Calculated properties

Fe₃CoPdNi [Amm2, orthorhombic] by DFT-PBEsol → lattice constant a 3.565 Å, lattice constant b 3.639 Å, lattice constant c 10.75 Å, density 9.326 g/cm³, mean distance to the nearest neighbour 2.484 Å, shortest distance between two atoms 2.443 Å
YGaAl₂N₄ [C2/m, monoclinic] by DFT-r2SCAN → lattice constant a 10.19 Å, lattice constant b 3.057 Å, lattice constant c 5.323 Å, density 5.458 g/cm³, mean distance to the nearest neighbour 2.051 Å, β of the conventional cell 99.79 °
Hf₃CN₂ [Fmmm, orthorhombic] by DFT-PBE → lattice constant a 4.567 Å, lattice constant b 4.568 Å, lattice constant c 13.76 Å, density 13.32 g/cm³, mean distance to the nearest neighbour 2.271 Å, mean distance from Hf to its 6 nearest neighbours 2.287 Å
HfZrGe2O8 [I-4] by DFT-PBE → lattice constant a 4.911 Å, lattice constant c 10.65 Å, density 7.021 g/cm³, mean distance to the nearest neighbour 1.862 Å, mean distance from Ge to its 4 nearest neighbours 1.805 Å
WReO₆ [P4/mbm, tetragonal], vanadium substituting for W, site fraction 1/4 by DFT-PBEsol → lattice constant a 5.335 Å, lattice constant c 7.535 Å, mean distance from the doped site to its 6 nearest neighbours 1.885 Å, change in volume per atom -0.611 %
ScIn₂GaO₆ [R3, rhombohedral], point defect Si_Ga, site fraction 1/4 by DFT-PBE → lattice constant a 5.373 Å, lattice constant c 14.45 Å, mean distance from the doped site to its 6 nearest neighbours 1.858 Å, change in volume per atom -0.327 %
C54 TiSi2 [Fddd] by DFT-PBE → lattice constant a 4.804 Å, lattice constant b 8.261 Å, lattice constant c 8.563 Å; vs measured: a = 4.8, b = 8.268, c = 8.552 Å (diffraction, on the paper's own axes)
VReSi₄ [C2/m, monoclinic] by DFT-PBE → lattice constant a 8.349 Å, lattice constant b 3.165 Å, lattice constant c 6.367 Å, density 7.458 g/cm³, mean distance to the nearest neighbour 2.549 Å, β of the conventional cell 112.3 °
Na₃BiO₄ [P2/c, monoclinic], point defect Ge_Bi, site fraction 1/4 by DFT-r2SCAN → lattice constant a 5.788 Å, lattice constant b 6.651 Å, lattice constant c 5.562 Å, mean distance from the doped site to its 6 nearest neighbours 1.935 Å, change in volume per atom -2.607 %
CuAl₆ [C2/m, monoclinic] by DFT-PBEsol → lattice constant a 11.98 Å, lattice constant b 2.776 Å, lattice constant c 6.921 Å
ordered Zr₀.₅Ti₀.₅O₂ [P2/c, monoclinic] by DFT-PBE → lattice constant a 5.520 Å, lattice constant b 5.536 Å, lattice constant c 5.834 Å, density 4.277 g/cm³, mean distance to the nearest neighbour 1.964 Å, β of the conventional cell 117.8 °; vs measured: Zr0.5Ti0.5O2 (orthorhombic, Pbcn): density 5.15 g/cm³ (theoretical density from unit cell)
ordered W₀.₅Mo₀.₅SSe [P3m1, trigonal], point defect P_Se (next to 3 W), site fraction 1/8 by PBE+D3(BJ) → lattice constant a 3.219 Å, lattice constant c 12.23 Å, mean distance from the doped site to its 3 nearest neighbours 2.427 Å, change in volume per atom -1.428 %
SnPb₃Te₄ [R3m, rhombohedral], point defect Li_Sn, site fraction 1/4 by DFT-PBEsol → lattice constant a 9.008 Å, lattice constant c 11.03 Å, mean distance from the doped site to its 6 nearest neighbours 3.177 Å, change in volume per atom -1.128 %
TiTaSi₄ [Amm2, orthorhombic], point defect Ge_Si (site 4 of 4), 5% Ge doping by DFT-r2SCAN → lattice constant a 3.580 Å, lattice constant b 3.541 Å, lattice constant c 13.78 Å, mean distance from the doped site to its 8 nearest neighbours 2.622 Å, change in volume per atom 0.732 %
ordered CuIn₀.₅Al₀.₅O₂ [R-3m, rhombohedral], point defect Zn_Al, site fraction 1/4 by DFT-r2SCAN → lattice constant a 3.109 Å, lattice constant c 34.56 Å, mean distance from the doped site to its 6 nearest neighbours 2.142 Å, change in volume per atom 2.244 %
GaAlN2 [Pmn21] by DFT-PBEsol → lattice constant a 3.146 Å, lattice constant b 5.447 Å, lattice constant c 5.093 Å, density 4.746 g/cm³, mean distance to the nearest neighbour 1.902 Å, mean distance from Ga to its 4 nearest neighbours 1.944 Å
AlPb₂TaO₆ [Pmm2, orthorhombic], point defect F_O (site 4 of 5), 16.7% F doping by DFT-r2SCAN → lattice constant a 4.120 Å, lattice constant b 7.737 Å, lattice constant c 3.962 Å, mean distance from the doped site to its 2 nearest neighbours 2.060 Å, change in volume per atom 3.082 %
alpha-quartz silicon dioxide, point defect Ga_Si, site fraction 1/9 by DFT-PBEsol → lattice constant a 5.052 Å, lattice constant c 5.479 Å, mean distance from the doped site to its 4 nearest neighbours 1.812 Å, change in volume per atom 3.175 %
SnSiO4 [P21/c] by DFT-PBE → lattice constant a 5.332 Å, lattice constant b 4.599 Å, lattice constant c 5.347 Å, density 5.754 g/cm³, mean distance to the nearest neighbour 1.833 Å, β of the conventional cell 111.9 °
gallium trifluoride [R-3c, rhombohedral], point defect Co_Ga, site fraction 1/8 by DFT-r2SCAN → lattice constant a 4.941 Å, lattice constant c 13.13 Å, mean distance from the doped site to its 6 nearest neighbours 1.910 Å, change in volume per atom 0.366 %
ordered WGe₀.₅Si₁.₅ [Cmmm, orthorhombic] by DFT-PBEsol → lattice constant a 6.459 Å, lattice constant b 15.81 Å, lattice constant c 3.229 Å
W2IrPt [Pmm2] by DFT-PBE → lattice constant a 2.779 Å, lattice constant b 4.491 Å, lattice constant c 4.914 Å
ordered In₀.₅Al₀.₅N [P3m1, trigonal], point defect Cd_In (site 2 of 2), site fraction 1/8 by DFT-r2SCAN → lattice constant a 3.301 Å, lattice constant c 10.95 Å, mean distance from the doped site to its 4 nearest neighbours 2.194 Å, change in volume per atom -0.204 %
indium(III) antimonide-I by DFT-r2SCAN → lattice constant a 6.560 Å; vs measured: a = 6.48 Å (300 K)